## AgI [F$\bar{4}$3m]
GGA-PBEsol results
a-axis lattice constant: 6.448 Å
ρ: 5.817 g cm⁻³
nearest-neighbor distance averaged over all atoms: 2.792 Å
Ag–neighbour distance averaged over the 4 closest atoms: 2.792 Å
measured: a = 6.473 Å (sphalerite, 298 K), density = 5.683 g/cm³ (miersite (α), 303 K)

## Ge2BiSb3Te8 [Pm], sheet, 2 layers
rSCAN results
remark: doubtful
EA: 5.24 eV

## Sc2O3 [P-3m1], (0001) surface, 16.6 Å film
GGA-PBEsol results
valence band maximum below the vacuum level: 6.95 eV

## HgMg$_3$S$_2$Te$_2$ [P3m1], (11$\bar{2}$0) slab, 10.8 Å film
WC results
remark: doubtful: it includes the strain energy of another functional's geometry
surface energy γ: 0.30 J m⁻²

## Al$_4$W [I4/m], vanadium-for-tungsten substitution, 1 in 5
MACE-MPA-0 (machine-learned potential) results
energy of substitution: 0.02 eV

## rock-salt TiN [Fm-3m]
GGA-PBE results
atomic volume: 9.6 A^3/atom
measured: volume = 9.51 Å³/atom (diffraction)

## Cd6Se5Te [P3m1], In substituting for Cd (site 3 of 6), 1 in 18
r²SCAN results
remark: doubtful: the moment doesn't fit the electron count, so bands are partly filled on this k-mesh
total spin magnetic moment of the cell: 0.556 Bohr magnetons
largest on-site spin moment: 0.105 Bohr magnetons

## Al$_3$As$_5$Ga$_3$N [Pmm2], neutral aluminum vacancy (V$_{Al}$) (site 3 of 3), 24-atom cell, from the pure elements
GGA-PBE results
formation enthalpy: 3.47 eV

## PdPtSi$_2$ [P2$_1$/m], germanium-for-silicon substitution (Ge$_{Si}$) (site 1 of 2), 25% Ge
rSCAN results
density of states within about 0.4 eV of the Fermi energy: 0.249 states/eV per atom

## fcc Cu, (001) slab, 5.3 Å film
r²SCAN+D3(BJ) results
remark: doubtful: it includes the strain energy of another functional's geometry
surface energy γ: 2.21 J m⁻²
measured: Cu (Fm-3m): mean surface energy = 1.6 J/m² (solid just below melting point, approximate)

## Al$_2$InN$_4$Sc [R$\bar{3}$m]
GGA-PBE results
calculated minimum direct energy gap: 2.337 eV

## B2 MgLi [Pm-3m], (110) surface, 14.5 Å film
GGA-PBEsol results
density of states within about 0.2 eV of the Fermi energy: 0.507 states/eV per atom

## AsMn$_2$Na$_2$Sb [P4mm]
GGA-PBEsol results
remark: not the ground state
density of states within about 0.4 eV of the Fermi energy: 0.643 states/eV per atom
spin polarisation near the Fermi level: -12.34 %
largest on-site spin moment: 2.102 Bohr magnetons

## GaAl2AsSb2 [Imm2]
GGA-PBEsol results
lowest zone-center optical phonon frequency (negative if imaginary): 60.46 cm⁻¹

## CN$_2$Nb$_2$Ta$_4$ [C2]
r²SCAN results
Ta–neighbour distance averaged over the 3 closest atoms: 2.164 Å
Nb–neighbour distance averaged over the 3 closest atoms: 2.175 Å

## chalcopyrite CuGaSe$_2$, (110) slab, 5.9 Å film
GGA-PBE results
EA: 4.68 eV
measured: CuGaSe2 (I-42d): electron affinity = 4 eV

## CGa$_2$O [P3m1], (11$\bar{2}$0) slab, 8.3 Å film
GGA-PBE results
nearest-neighbor distance averaged over all atoms: 1.945 Å
slab thickness between the outermost nuclei: 7.016 Å
shortest nearest-neighbor distance: 1.904 Å

## C$_2$CuN$_2$S$_2$ [P$\bar{1}$], two-dimensional crystal, 2 layers
HSE results
remark: not the ground state
largest on-site spin moment: 0.624 Bohr magnetons

## Mg$_5$O$_6$Zn [Cmmm], (010) slab, 6.3 Å film
HSE results
calculated minimum direct energy gap: 4.751 eV

## t-O$_2$Zr, nitrogen-for-oxygen substitution (N$_{O}$), 25% N
TASK results
total spin magnetic moment of the cell: 1 Bohr magnetons
largest on-site spin moment: 0.337 Bohr magnetons

## cubic Mg$_2$Sn, (111) slab, 15.6 Å film
GGA-PBEsol results
nearest-neighbor distance averaged over all atoms: 2.878 Å
slab thickness between the outermost nuclei: 13.08 Å
shortest nearest-neighbor distance: 2.819 Å

## Rh$_2$SbSe$_8$ [P$\bar{1}$]
revPBE results
remark: doubtful: it includes the strain energy of another functional's geometry
energy of mixing ΔE$_{mix}$ (reference states: Rh$_3$Se$_8$ and Sb$_3$Se$_8$, both in space group R$\bar{3}$): 30.21 meV per atom

## SrPtGe3 [I4mm], (100) surface, 6.7 Å film
GGA-PBEsol results
surface energy γ: 0.88 J m⁻²

## ZrTi3O8 [Pm], neutral O vacancy (site 8 of 8), 24-atom cell
r²SCAN results
calculated maximum gap around the Fermi energy: 2.996 eV
calculated HOMO-LUMO gap: 0.610 eV

## thortveitite-type In$_2$O$_7$Si$_2$, (110) slab, 15.6 Å film
PBE+D3(BJ) results
valence band maximum below the vacuum level: 7.39 eV

## HLaS [P4/nmm], (100) slab, 4.1 Å film
r²SCAN results
slab thickness between the outermost nuclei: 2.565 Å
shortest nearest-neighbor distance: 2.412 Å

## hexagonal Br$_3$CdCs, (10$\bar{1}$0) slab, 6.6 Å film
r²SCAN results
nearest-neighbor distance averaged over all atoms: 2.958 Å
slab thickness between the outermost nuclei: 4.364 Å
shortest nearest-neighbor distance: 2.761 Å

## CrFeTe2 [Imm2], (010) surface, 5.7 Å film
DFT-LDA results
work function φ: 4.85 eV

## As$_2$GaIn [R3m], (11$\bar{2}$0) slab, 10.6 Å film
PBE+D3(BJ) results
remark: doubtful: it includes the strain energy of another functional's geometry
surface energy γ: 0.70 J m⁻²

## AlIn$_5$Se$_3$Te$_3$, two-dimensional crystal
MACE-MPA-0+D3(BJ) (machine-learned potential) results
mixing energy relative to isostructural In$_2$TeSe and Al$_2$TeSe sheets: -1.295 meV per atom

## HfO$_4$Zr [I4$_1$/a], (110) slab, 5.3 Å film
DFT-LDA results
valence band maximum below the vacuum level: 5.40 eV

## Ta2NbGe6 [C222]
PW91 results
density of states at the Fermi energy: 0.435 states/eV per atom